Computed values

HfZrS2TeSe (space group Pm) (-3.6% biaxial strain parallel to (001)) was studied in CHGNet 0.3.0+D3(BJ) (machine-learned potential), where its V/N equals 24 Å³/atom.
Within AM05, LiTaO3 (space group Cmcm) is found to have a V/N of 14 Å³/atom. As measured, LiTaO3 (R3c) has a volume of 10.56 Å³/atom (diffraction).
AgAu2 (space group Immm) (-4.5% biaxial strain parallel to (001)) was studied in PBEsol, where its V/N equals 17 Å³/atom.
WS2 (space group P63/mmc) (+1.2% biaxial strain in the (0001) plane) was studied in LDA, where its V/N equals 17 Å³/atom. In experiments on unstrained WS2 (P63/mmc), the volume is 17.68 Å³/atom (diffraction).